| crystal | symmetry | method | remark | log moment slope with log volume | hydrostatic bulk modulus [GPa] | measured |
|---|---|---|---|---|---|---|
| BaCaF5 | Pmmm | DFT (r2SCAN) | - | 0.05 | 69.1 | - |
| La2CoRhN | P4/mmm | DFT (r2SCAN) | - | 0.90 | 107 | - |
| ZnMn3N2 | P6_3/mmc | DFT (r2SCAN) | - | 0.78 | 119 | - |
| Sc4CoRh3 | Pmmm | DFT (r2SCAN) | - | 2.06 | 135 | - |
| GdH3 | P6_3/mmc | DFT (r2SCAN) | - | 0.01 | 82.8 | GdH3 (hcp, P-3c1): bulk modulus = 80 GPa (pressure derivative fixed at 4, X-ray compression) |
| Ca5Sn3H | I4/mcm | DFT (r2SCAN) | - | 2.77 | 39.1 | - |
| Sc4MnRu3 | I4/mmm | DFT (r2SCAN) | - | 0.70 | 126 | - |
| ScMgNiIr | F-43m | DFT (r2SCAN) | - | 5.95 | 132 | - |
| Ba8NiIn2 | C2/m | DFT (r2SCAN) | - | -0.08 | 10.3 | - |
| Ba2MnZrS6 | P2_1/c | DFT (r2SCAN) | - | 1.27 | 66.8 | - |
| Ni5Al | C2/m | DFT (r2SCAN) | - | 1.44 | 204 | - |
| BaCo2Si2O7 | C2/c | r2SCAN+U | - | 0.02 | 62.7 | - |
| NiPtIrO6 | P-31c | r2SCAN+U | - | 0.38 | 146 | - |
| Nb2MnRh9 | P4/mmm | DFT (r2SCAN) | - | 0.68 | 249 | - |
| MnHfSe4 | P2/m | r2SCAN+rVV10 | - | 0.32 | 28.7 | - |
| VTeF2 | P2/c | r2SCAN+U+rVV10 | - | 0.06 | 24.8 | - |
| Fe3Ni | P2/m | DFT (r2SCAN) | - | 0.45 | 188 | - |
| Ba4FeIr2O10 | Cmc2_1 | r2SCAN+U | - | 0.02 | 105 | - |
| D022 Mn3Ge | - | DFT (r2SCAN) | - | 1.15 | 120 | Mn3Ge (hexagonal kagome, antiferromagnetic, P63/mmc): bulk modulus = 65.9 GPa (single crystal, 300 K, resonant ultrasound spectroscopy) |
| Ti6GaSb | Amm2 | DFT (r2SCAN) | - | 6.10 | 117 | - |
| NdFe2Si2 | I4/mmm | DFT (r2SCAN) | 4f moments left out | 0.66 | 120 | - |
| Y2Mg3Co2 | Cmmm | DFT (r2SCAN) | - | 0.87 | 50.9 | - |
| Cr2C | P-31m | DFT (r2SCAN) | - | 2.73 | 155 | - |
| Fe5Ni | P4/mmm | DFT (r2SCAN) | - | 0.42 | 183 | - |